DFT results

TiNbCu2 (Pmm2), at a pressure of 4 GPa by DFT-PBE -> a-axis length 2.708 angstrom, lattice parameter b 4.618 angstrom, unit-cell parameter c 4.639 angstrom, ρ 7.668 g/cm^3, average nearest-neighbour interatomic distance 2.672 angstrom, minimum first-shell coordination distance d_min of Nb 2.677 angstrom
α-W2C (P-3m1), +0.8% biaxial strain parallel to (0001) by DFT-PBEsol -> a-axis length 3.056 angstrom, unit-cell parameter c 4.612 angstrom, ρ 16.90 g/cm^3, average nearest-neighbour interatomic distance 2.117 angstrom, minimum first-shell coordination distance d_min of W 2.117 angstrom, maximum distance from W to its first-shell neighbors 2.117 angstrom; vs experimental value: unstrained W2C (Cd(OH)2 type, P-3m1): a = 2.98, c = 4.71 Å (electron diffraction); unstrained W2C (Mo2C type, P-3m1): density 17.34 g/cm³ (x-ray)
TiTa (Cmmm) by DFT-PBE -> a-axis length 3.285 angstrom, lattice parameter b 4.640 angstrom, unit-cell parameter c 4.636 angstrom, ρ 10.75 g/cm^3, average nearest-neighbour interatomic distance 2.841 angstrom, minimum first-shell coordination distance d_min of Ti 2.841 angstrom
Ta5Ti2Ru7 (P4/mmm) by DFT-PBEsol -> a-axis length 3.044 angstrom, unit-cell parameter c 22.82 angstrom, ρ 13.41 g/cm^3, average nearest-neighbour interatomic distance 2.674 angstrom, minimum first-shell coordination distance d_min of Ta 2.664 angstrom, maximum distance from Ta to its first-shell neighbors 3.378 angstrom
Nb8As3P5 (Cm), +3% biaxial strain in the (001) plane by DFT-r2SCAN -> a-axis length 12.42 angstrom, lattice parameter b 3.477 angstrom, unit-cell parameter c 13.29 angstrom, ρ 6.787 g/cm^3, average nearest-neighbour interatomic distance 2.578 angstrom, minimum first-shell coordination distance d_min of Nb 2.546 angstrom
SnTiO2Se (Pmm2), at a pressure of 15 GPa by DFT-PBEsol -> a-axis length 3.846 angstrom, lattice parameter b 4.759 angstrom, unit-cell parameter c 3.859 angstrom, ρ 6.525 g/cm^3, average nearest-neighbour interatomic distance 2.142 angstrom, minimum first-shell coordination distance d_min of Se 2.454 angstrom
AgCu7O4 (P2/m) by DFT-PBEsol -> a-axis length 4.294 angstrom, lattice parameter b 5.730 angstrom, unit-cell parameter c 6.488 angstrom, ρ 6.500 g/cm^3, average nearest-neighbour interatomic distance 1.856 angstrom, angle between the a and c axes of the conventional cell 99.28 deg
ordered Ba0.5Sr0.5TiO3 (P4mm) by DFT-PBE -> a-axis length 3.957 angstrom, unit-cell parameter c 8.176 angstrom, ρ 5.403 g/cm^3, average nearest-neighbour interatomic distance 2.076 angstrom, minimum first-shell coordination distance d_min of O 1.810 angstrom, maximum distance from O to its first-shell neighbors 1.988 angstrom
B2 NiAl (Pm-3m), at a pressure of 4 GPa by DFT-r2SCAN -> a-axis length 2.841 angstrom, ρ 6.204 g/cm^3, average nearest-neighbour interatomic distance 2.460 angstrom, minimum first-shell coordination distance d_min of Ni 2.460 angstrom, maximum distance from Ni to its first-shell neighbors 2.460 angstrom, relative volume change -2.130 %; vs experimental value: NiAl (CsCl type (B2), Pm-3m) at ambient pressure: a = 2.886 Å; NiAl (Pm-3m) at ambient pressure: density 5.869 g/cm³
In3Ga3Al2N8 (Cm), +3% biaxial strain in the (100) plane by DFT-PBE -> a-axis length 22.21 angstrom, lattice parameter b 3.419 angstrom, unit-cell parameter c 5.939 angstrom, ρ 5.500 g/cm^3, average nearest-neighbour interatomic distance 1.996 angstrom, minimum first-shell coordination distance d_min of N 1.879 angstrom
α-PbF2 (Pnma) by DFT-PBEsol -> a-axis length 6.395 angstrom, lattice parameter b 3.857 angstrom, unit-cell parameter c 7.653 angstrom, ρ 8.628 g/cm^3, average nearest-neighbour interatomic distance 2.415 angstrom; vs experimental value: a = 6.447, b = 3.902, c = 7.651 Å (cotunnite (alpha), powder, 300 K, Pnma setting, x-ray diffraction, on the paper's own axes), density 8.24 g/cm³ (α, orthorhombic)
LiAg3 (P6_3/mmc), +1% biaxial strain parallel to (0001) by DFT-PBEsol -> a-axis length 5.689 angstrom, unit-cell parameter c 4.629 angstrom, ρ 8.461 g/cm^3, average nearest-neighbour interatomic distance 2.825 angstrom, minimum first-shell coordination distance d_min of Li 2.831 angstrom, maximum distance from Li to its first-shell neighbors 2.845 angstrom
MnFeCo (P3m1), +1.6% [11-20] uniaxial strain by DFT-PBEsol (remark: doubtful) -> a-axis length 2.421 angstrom, unit-cell parameter c 5.940 angstrom, ρ 9.252 g/cm^3, average nearest-neighbour interatomic distance 2.403 angstrom, minimum first-shell coordination distance d_min of Fe 2.395 angstrom, maximum distance from Fe to its first-shell neighbors 2.459 angstrom
ordered Sn0.8Ge0.2Se0.2Te0.8 (R3m), +1.2% biaxial strain parallel to (0001) by DFT-PBEsol -> a-axis length 4.390 angstrom, unit-cell parameter c 52.96 angstrom, ρ 6.408 g/cm^3, average nearest-neighbour interatomic distance 3.008 angstrom, minimum first-shell coordination distance d_min of Ge 2.935 angstrom, maximum distance from Ge to its first-shell neighbors 2.983 angstrom
MnP-type IrSi (Pnma) by DFT-PBE -> a-axis length 5.575 angstrom, lattice parameter b 3.271 angstrom, unit-cell parameter c 6.312 angstrom, ρ 12.71 g/cm^3, average nearest-neighbour interatomic distance 2.423 angstrom, minimum first-shell coordination distance d_min of Ir 2.423 angstrom; vs experimental value: a = 5.546 Å (powder, on the paper's own axes), density 13.1 g/cm³
CuS (P4_2/mmc) by DFT-PBE -> a-axis length 3.500 angstrom, unit-cell parameter c 5.998 angstrom, ρ 4.320 g/cm^3, average nearest-neighbour interatomic distance 2.305 angstrom, minimum first-shell coordination distance d_min of Cu 2.305 angstrom, maximum distance from Cu to its first-shell neighbors 2.305 angstrom; vs experimental value: CuS (covellite, P63/mmc): density 4.7 g/cm³ (specific gravity)
WReS2Se2 (P-6m2) by rev-vdW-DF2 -> a-axis length 3.175 angstrom, unit-cell parameter c 12.95 angstrom, ρ 8.701 g/cm^3, average nearest-neighbour interatomic distance 2.483 angstrom
TaReSe3Te (P3m1), at a pressure of 3 GPa by PBE+D3(BJ) -> a-axis length 3.393 angstrom, unit-cell parameter c 12.27 angstrom, ρ 9.934 g/cm^3, average nearest-neighbour interatomic distance 2.576 angstrom, minimum first-shell coordination distance d_min of Re 2.519 angstrom, maximum distance from Re to its first-shell neighbors 2.521 angstrom
WMoCrN3 (R32) by DFT-PBEsol -> a-axis length 4.861 angstrom, unit-cell parameter c 16.55 angstrom, ρ 10.99 g/cm^3, average nearest-neighbour interatomic distance 2.108 angstrom
As4N3F3 (C2/m) by DFT-PBEsol (remark: doubtful) -> a-axis length 12.43 angstrom
zinc-blende CdSe (F-43m) by DFT-PBE -> a-axis length 6.198 angstrom, ρ 5.339 g/cm^3, average nearest-neighbour interatomic distance 2.684 angstrom; vs experimental value: a = 6.05 Å (cubic, 300 K), density 5.66 g/cm³ (zinc blende)
La2RuAlO6 (P4/mmm) by DFT-PBEsol -> a-axis length 3.853 angstrom, unit-cell parameter c 7.693 angstrom, ρ 7.297 g/cm^3, average nearest-neighbour interatomic distance 2.057 angstrom, minimum first-shell coordination distance d_min of La 2.706 angstrom, maximum distance from La to its first-shell neighbors 2.739 angstrom
rutile-type CaBr2 (P42/mnm), -1% uniaxial strain along [110] by DFT-PBEsol -> a-axis length 6.701 angstrom, unit-cell parameter c 4.355 angstrom, ρ 3.395 g/cm^3, average nearest-neighbour interatomic distance 2.865 angstrom, minimum first-shell coordination distance d_min of Ca 2.859 angstrom, maximum distance from Ca to its first-shell neighbors 2.880 angstrom; vs experimental value: unstrained CaBr2 (Pnnm): density 3.35 g/cm³ (298 K)
NaLi2F3 (Immm), at a pressure of 4.5 GPa by DFT-PBEsol -> a-axis length 2.887 angstrom, lattice parameter b 4.268 angstrom, unit-cell parameter c 8.831 angstrom, ρ 2.865 g/cm^3, average nearest-neighbour interatomic distance 1.981 angstrom
La2AuCuSe4 (Pma2), -3.6% biaxial strain in the (001) plane by DFT-PBEsol -> a-axis length 7.418 angstrom, lattice parameter b 7.316 angstrom, unit-cell parameter c 6.692 angstrom, ρ 7.812 g/cm^3, average nearest-neighbour interatomic distance 2.597 angstrom, minimum first-shell coordination distance d_min of Se 2.395 angstrom
Sc3NiB4 (Immm) by DFT-PBE -> a-axis length 3.587 angstrom, lattice parameter b 4.720 angstrom, unit-cell parameter c 12.30 angstrom
cubic LaFeO3 by DFT-PBE -> a-axis length 3.872 angstrom, ρ 6.942 g/cm^3, average nearest-neighbour interatomic distance 2.097 angstrom; vs experimental value: LaFeO3 (orthorhombic perovskite, Pbnm, Pnma): density 6.705 g/cm³ (powder, XRD Rietveld refinement)
ordered PbZr0.5Hf0.5O3 (P4/mmm) by DFT-PBE -> a-axis length 4.169 angstrom, unit-cell parameter c 8.342 angstrom, ρ 8.932 g/cm^3, average nearest-neighbour interatomic distance 2.252 angstrom
MgCdGe2O6 (R3), at 6 GPa by DFT-PBEsol -> a-axis length 5.019 angstrom, unit-cell parameter c 14.03 angstrom, ρ 6.151 g/cm^3, average nearest-neighbour interatomic distance 1.915 angstrom, ⟨d⟩ from the Cd site to its 3 NNs 2.142 angstrom
W3MoO12 (Pmm2), +0.75% biaxial strain in the (001) plane by DFT-PBE -> a-axis length 5.387 angstrom, lattice parameter b 10.78 angstrom, unit-cell parameter c 3.988 angstrom, ρ 6.018 g/cm^3, average nearest-neighbour interatomic distance 1.839 angstrom, minimum first-shell coordination distance d_min of W 1.771 angstrom
HfZrTiN3 (P3m1), +3% biaxial strain parallel to (0001) by DFT-PBEsol -> a-axis length 3.230 angstrom, unit-cell parameter c 7.455 angstrom, ρ 8.865 g/cm^3, average nearest-neighbour interatomic distance 2.219 angstrom, minimum first-shell coordination distance d_min of Ti 2.175 angstrom, maximum distance from Ti to its first-shell neighbors 2.226 angstrom
Hf2NS (P4/mmm) by DFT-PBE -> a-axis length 3.454 angstrom, unit-cell parameter c 4.898 angstrom, ρ 11.46 g/cm^3, average nearest-neighbour interatomic distance 2.442 angstrom